Calculated properties

At the PET-MAD, harmonic, on a structure that the potential relaxed and DFT didn't level, monoclinic GeTeSe<sub>4</sub> (P2<sub>1</sub>/m) shows a minimum optical mode frequency at Γ from a machine-learning force field (MLFF, imaginary modes negative) of 25 cm⁻¹, a MLIP highest zone-center phonon frequency without the non-analytical correction of 299 cm⁻¹, a lowest cell-doubling zone-boundary phonon frequency (MLIP, imaginary modes shown as negative) of 10 cm⁻¹, a largest imaginary phonon frequency from a machine-learning potential (given as negative, 0 if none) of 0 cm⁻¹, a maximum phonon frequency (machine-learning potential) of 300 cm⁻¹ and a MLIP-predicted mean phonon wavenumber of 133 cm⁻¹.

According to r2SCAN+rVV10, orthorhombic SnAl<sub>2</sub>CdAs<sub>4</sub> (Pmn2<sub>1</sub>) has a modulus of rigidity of 33 GPa and an elastic modulus of 85 GPa.

At the DFT (r2SCAN) level, hexagonal RuCo<sub>3</sub> (P-6m2) shows a largest site-resolved magnetic moment of 1.94 μ_B, a spontaneous magnetization of 0.00 T, an abs(P(E<sub>F</sub>)) of 0.00 % and a FM stabilisation energy against the most favourable competing order of -24 meV per magnetic atom.

At the r2SCAN+rVV10 level, monoclinic Cu<sub>3</sub>NiCo<sub>2</sub>As<sub>3</sub> (C2/m) shows a net spin moment of 0.0 μ_B/atom.

At the DFT (r2SCAN) level, orthorhombic Zn<sub>3</sub>CuO<sub>3</sub> (Cmc2<sub>1</sub>) shows an enthalpy of formation of -1.4 eV per atom.

At the DFT (r2SCAN) level, monoclinic TiNi<sub>2</sub>S<sub>4</sub> (P2/m) shows a D<sub>calc</sub> of 4.32 g/cc, an energy above the convex hull of competing phases of 37 meV atom⁻¹, a cohesive energy per atom of 4.55 eV per atom and a Fermi-level density of states of 0.04 per eV per atom.

At the r2SCAN+rVV10 level, monoclinic Y<sub>4</sub>As<sub>2</sub>Se<sub>3</sub> (C2/m) shows a D<sub>calc</sub> of 5.10 g/cc, an energy above the convex hull of competing phases of 15 meV atom⁻¹ and a cohesive energy per atom of 5.53 eV per atom.

At the DFT (r2SCAN) level, Mo2Mn4Al3C3 (Cmcm) shows a net spin moment of 0.0 μ_B/atom.

At the r2SCAN+U level, NiScRhO5 (Cc) shows a net spin moment of 0.0 μ_B/atom.

According to r2SCAN+rVV10, orthorhombic Mn<sub>2</sub>SiTe<sub>4</sub> (Pccm) has a net spin moment of 0.0 μ_B/atom.

At the DFT (r2SCAN) level, cubic BiBaO<sub>3</sub>(110) surface (Fm-3m) shows a valence band maximum below the vacuum level of 5.0 eV.

According to DFT (r2SCAN), La3Hf4N3 (R-3m) has a D<sub>calc</sub> of 9.79 g/cc, an energy above the convex hull of competing phases of 137 meV atom⁻¹, a cohesive energy per atom of 6.21 eV per atom and a Fermi-level density of states of 0.61 per eV per atom.

According to r2SCAN+rVV10, tetragonal SnScBiO<sub>5</sub> (I4/mmm) has an enthalpy of formation of -2.2 eV per atom.

At the DFT (r2SCAN) level, triclinic Cu<sub>15</sub>O<sub>20</sub>As<sub>2</sub> (P-1) shows an incompressibility of 114 GPa.

According to hybrid DFT (HSE06), orthorhombic Zn<sub>3</sub>MgS<sub>4</sub> (Pmc2<sub>1</sub>) has a computed electronic band gap of 3.3 eV. Experimentally, Zn0.75Mg0.25S (alloy, P63mc) has a band gap of 3.95 eV (film, 300 K, optical transmission).

At the DFT (r2SCAN) level, La2CoGa6 (Fm-3m) shows an enthalpy of formation of -0.6 eV per atom.

According to DFT (r2SCAN), cubic InMgLa<sub>2</sub> (Pm-3m) has a volume per atom of 31 Å^3/atom.

At the rev-vdW-DF2 level, monoclinic MoTa<sub>3</sub>S<sub>8</sub> (Cm) shows a net spin moment of 0.0 μ_B/atom.

According to DFT (r2SCAN), triclinic Be<sub>4</sub>Si<sub>2</sub>BPN<sub>8</sub> (P1) has an enthalpy of formation of -1.3 eV per atom.

At the DFT (r2SCAN) level, cubic AlNi<sub>2</sub>Ti<sub>3</sub> (Fd-3m) shows a D<sub>calc</sub> of 5.59 g/cc, an energy above the convex hull of competing phases of 7 meV atom⁻¹, a cohesive energy per atom of 4.93 eV per atom and a Fermi-level density of states of 0.77 per eV per atom.

At the r2SCAN+rVV10 level, monoclinic HfNiTe<sub>4</sub> (P2/c) shows a D<sub>calc</sub> of 7.50 g/cc, an energy above the convex hull of competing phases of 111 meV atom⁻¹, a cohesive energy per atom of 4.10 eV per atom and a Fermi-level density of states of 0.34 per eV per atom.

At the r2SCAN+rVV10 level, orthorhombic SnTiY<sub>2</sub>O<sub>6</sub> (Ima2) shows a volume per atom of 13 Å^3/atom.

According to DFT (r2SCAN), tetragonal Cr<sub>8</sub>Ga<sub>3</sub>CuSe<sub>16</sub> (P-4m2) has a net spin moment of 0.9 μ_B/atom.

At the hybrid DFT (HSE06) level, TlFeTe2 (P21/c) shows a computed smallest direct gap of 1.32 eV, a computed electronic band gap E<sub>g</sub> with SOC included of 1.28 eV, a D<sub>calc</sub> of 6.17 g/cc and an energy above the convex hull of competing phases of 53 meV atom⁻¹. In experiments on TlFeTe2 (phase not stated), the band gap is 0.42 eV (electrical conductivity vs temperature).

At the vdW-DF-cx level, monoclinic KSbTe<sub>2</sub> (C2/c) shows an enthalpy of formation of -0.5 eV per atom.

According to DFT (r2SCAN), triclinic SrGeO<sub>2</sub> (P-1) has a volume per atom of 16 Å^3/atom.

At the r2SCAN+U level, tetragonal ReMoO<sub>6</sub> (P4/nmm) shows a D<sub>calc</sub> of 5.82 g/cc, an energy above the convex hull of competing phases of 20 meV atom⁻¹ and a Fermi-level density of states of 0.18 per eV per atom.

According to r2SCAN+rVV10, monoclinic YSe<sub>2</sub>F (P2<sub>1</sub>/c) has a volume per atom of 20 Å^3/atom.

According to DFT (r2SCAN), Li2Nb3O3 (Cm) has a volume per atom of 11 Å^3/atom.

At the DFT (r2SCAN) level, orthorhombic Sc<sub>4</sub>B<sub>3</sub>Bi (Cmmm) shows an enthalpy of formation of -0.4 eV per atom.

According to hybrid DFT (HSE06), Zr5O2N4I4 (P-3m1) has a computed smallest direct gap of 2.72 eV and a computed electronic band gap E<sub>g</sub> with SOC included of 1.04 eV.

At the DFT (r2SCAN) level, tetragonal Al<sub>2</sub>SbAs(102) surface (I-42d) shows a γ<sub>surf</sub> of 0.7 J m-2.